Computed values

GGA-PBE gives As1 Mn1 Pt1 (F$\bar{4}$3m) (AFM, alternating (001) planes) a density of states N(E) averaged over approximately E$_F$ ± 0.4 eV of 0.474 states/eV per atom and a maximum local spin moment of 3.768 μ_B. GGA-PBE predicts that α-tellurium dioxide has an atomic volume of 16 Å3/atom. In the lab, TeO2 (P41212) shows a volume of 14.70 Å³/atom (diffraction).